First-principles data

Q: What does r²SCAN give for O1 Si1 Ti3 (space group Cmcm, #63)?
A: The B<sub>0</sub> is 182 GPa.

Task: estimate the r²SCAN result for Al5 Co6 Fe1 (space group P-3m1, #164).
Answer: B<sub>0</sub> 188 GPa

Q: What does r²SCAN give for La1 N2 Th1 (space group R-3m, #166)?
A: The B<sub>0</sub> is 155 GPa.

Q: What does GGA-PBEsol give for C54-titanium disilicide?
A: The B<sub>0</sub> is 154 GPa.
As measured, it has a bulk modulus of 148.9 GPa (single crystal, Hill average of Nakamura's measured elastic constants).

Q: What does r2SCAN+U give for Co1 Fe1 O5 P1 (space group Pnma, #62)?
A: The B<sub>0</sub> is 152 GPa.

Task: estimate the r2SCAN+rVV10 result for O11 Se2 V2 (space group C2/c, #15).
Answer: B<sub>0</sub> 46 GPa

Task: estimate the r2SCAN+rVV10 result for weberite-type Y<sub>3</sub>TaO<sub>7</sub> (space group C222<sub>1</sub>, #20).
Answer: B<sub>0</sub> 150 GPa

Task: estimate the r²SCAN result for Hf2 Ir1 N1 Zr1 (space group Cmcm, #63).
Answer: B<sub>0</sub> 194 GPa

Q: What does r²SCAN give for Ni1 Os1 Ta1 (space group P2<sub>1</sub>/m, #11)?
A: The B<sub>0</sub> is 261 GPa.

Q: What does r²SCAN give for Cr2 S4 Ti1 (space group C2/m, #12)?
A: The B<sub>0</sub> is 79 GPa.

Q: What does r²SCAN give for Er5P4S (space group I4/m)?
A: The B<sub>0</sub> is 98 GPa.

Q: What does r2SCAN+rVV10 give for Ge3 Sc1 Te6 (space group P-1, #2)?
A: The B<sub>0</sub> is 24 GPa.

Q: What does r2SCAN+rVV10 give for Ga1 Hf5 Sn3 (space group P6<sub>3</sub>/mcm, #193)?
A: The B<sub>0</sub> is 128 GPa.

Task: estimate the r²SCAN result for Ba1 O7 Te3 (space group P2<sub>1</sub>/c, #14).
Answer: B<sub>0</sub> 38 GPa

Q: What does r2SCAN+rVV10 give for clinopyroxene NaInGe<sub>2</sub>O<sub>6</sub>?
A: The B<sub>0</sub> is 89 GPa.

Task: estimate the r²SCAN result for Ag3 La1 S3 (space group R-3, #148).
Answer: B<sub>0</sub> 59 GPa

Q: What does r2SCAN+rVV10 give for Cd1 Cu1 Ga1 S3 (space group Cc, #9)?
A: The B<sub>0</sub> is 78 GPa.

Q: What does r²SCAN give for Co19 P12 Y5 (space group P-62m, #189)?
A: The B<sub>0</sub> is 196 GPa.

Q: What does r2SCAN+U give for O8 Ti3 Zn2 (space group P6<sub>3</sub>mc, #186)?
A: The B<sub>0</sub> is 163 GPa.

Task: estimate the r²SCAN result for κ-Hf<sub>9</sub>Mo<sub>4</sub>Fe.
Answer: B<sub>0</sub> 136 GPa

Task: estimate the GGA-PBEsol result for Ga1 Hf1 Zn1 (space group P-6m2, #187).
Answer: B<sub>0</sub> 129 GPa

Q: What does r²SCAN give for Ba2Ag2Sn (space group C2/c)?
A: The B<sub>0</sub> is 37 GPa.

Task: estimate the r²SCAN result for Cd5 In2 Te8 (space group I-4m2, #119).
Answer: B<sub>0</sub> 32 GPa

Q: What does r2SCAN+U give for Li4PbMnO6 (space group C2)?
A: The B<sub>0</sub> is 94 GPa.